Simulation summary

Q: What does r²SCAN give for tetragonal As3 Ba2 La4 N2 [I4/mmm, #139]?
A: The unit cell dimension a is 4.917 Å and the lattice constant c is 25.84 Å.

Task: estimate the rVV10 result for substitutional Y on the vanadium site (Y<sub>V</sub>) (5-fold site) in triclinic O5 V2 [P-1, #2] (1-in-8 replacement).
Answer: unit cell dimension a 4.206 Å, unit-cell edge length b 6.654 Å, lattice constant c 6.873 Å, mean distance between the dopant and its 5 nearest neighbours 2.239 Å and lattice volume change on a per-atom basis 1.395 %

Task: estimate the PBEsol result for a (100) film of CoGe2 (about 7 Å thick).
Answer: unit cell dimension a 3.333 Å, unit-cell edge length b 7.012 Å, average nearest-neighbor distance 2.392 Å and thickness between the outermost atoms 5.451 Å

Q: What does r²SCAN give for triclinic Cd1 Cu2 Ge1 S1 Se3 [P1, #1]?
A: The unit cell dimension a is 5.702 Å, the unit-cell edge length b is 5.702 Å and the lattice constant c is 6.760 Å.

Task: estimate the r²SCAN result for substitutional Ge on the Si site (Ge<sub>Si</sub>) (site 2 of 11) in orthorhombic Si15 Sn1 [Pmm2, #25] (1-in-30 replacement).
Answer: unit cell dimension a 3.902 Å, unit-cell edge length b 7.811 Å, lattice constant c 11.03 Å, mean distance between the dopant and its 4 nearest neighbours 2.405 Å and lattice volume change on a per-atom basis 0.337 %

Task: estimate the r²SCAN result for Hg2InAlCl4 [Cm].
Answer: unit cell dimension a 6.151 Å, unit-cell edge length b 13.09 Å and lattice constant c 6.351 Å

Task: estimate the r²SCAN result for Al substituting for Si in hexagonal WSi2 [P6222] (1 in 18).
Answer: unit cell dimension a 4.602 Å, lattice constant c 6.585 Å, mean distance between the dopant and its 10 nearest neighbours 2.636 Å and lattice volume change on a per-atom basis 0.610 %

Q: What does r²SCAN give for Ag2PdO2 [Immm]?
A: The unit cell dimension a is 3.014 Å, the unit-cell edge length b is 4.557 Å, the lattice constant c is 9.934 Å, the mass density is 8.621 g/cm3, the average nearest-neighbor distance is 2.140 Å and the min. internuclear distance is 2.047 Å.
In experiments on it, a = 3.008 Å (X-ray powder diffraction, on the paper's own axes).

Task: estimate the r²SCAN result for As substituting for Sn in K2NbSnO6 [Fm-3m] (1 in 4).
Answer: unit cell dimension a 8.014 Å, mean distance between the dopant and its 6 nearest neighbours 1.871 Å and lattice volume change on a per-atom basis -2.542 %

Task: estimate the PBEsol result for substitutional N on the O site (N<sub>O</sub>) (site 5 of 5) in triclinic Bi2 Cs2 O5 [P1, #1] (dopant: N, 5%).
Answer: unit cell dimension a 5.921 Å, unit-cell edge length b 6.554 Å, lattice constant c 7.020 Å, mean distance between the dopant and its 2 nearest neighbours 2.162 Å and lattice volume change on a per-atom basis 0.769 %

Q: What does r²SCAN give for zinc-blende AlP [F-43m]?
A: The unit cell dimension a is 16.44 Å.
Experimentally, AlP (F-43m) has a = 5.463 Å (synthesised from stoichiometric elements, X-ray diffraction).

Task: estimate the r²SCAN result for substitutional Co on the Rh site (Co<sub>Rh</sub>) in orthorhombic Au1 Ga2 Rh1 Sr1 [Cmme, #67] (1-in-6 replacement).
Answer: unit cell dimension a 6.185 Å, unit-cell edge length b 6.201 Å, lattice constant c 10.44 Å, mean distance between the dopant and its 4 nearest neighbours 2.400 Å and lattice volume change on a per-atom basis -0.632 %

Task: estimate the r²SCAN result for W substituting for Ir (site 1 of 2) in TaIr [Pmma] (1 in 12).
Answer: unit cell dimension a 13.74 Å, unit-cell edge length b 2.917 Å, lattice constant c 4.793 Å, mean distance between the dopant and its 12 nearest neighbours 2.870 Å and lattice volume change on a per-atom basis 0.944 %

Q: What does HSE06 give for substitutional Br on the Cl site (Br<sub>Cl</sub>) (4-fold site) in tetragonal Cl2 Li1 Rb1 [P4/nmm, #129] (dopant: Br, 3.12%)?
A: The unit cell dimension a is 4.799 Å, the lattice constant c is 9.274 Å, the mean distance between the dopant and its 4 nearest neighbours is 2.632 Å and the lattice volume change on a per-atom basis is 0.710 %.

Q: What does r²SCAN give for substitutional Cl on the Te site (Cl<sub>Te</sub>) (next to 2 Be and 2 Zn) in tetragonal Be1 Te4 Zn3 [P-4m2, #115] (1-in-16 replacement)?
A: The unit cell dimension a is 4.222 Å, the lattice constant c is 12.11 Å, the mean distance between the dopant and its 4 nearest neighbours is 2.594 Å and the lattice volume change on a per-atom basis is -0.257 %.

Q: What does r²SCAN give for Li substituting for Cu in SrAu4CuGa2 [R-3m] (1 in 4)?
A: The unit cell dimension a is 4.408 Å, the lattice constant c is 27.83 Å, the mean distance between the dopant and its 8 nearest neighbours is 2.646 Å and the lattice volume change on a per-atom basis is -0.239 %.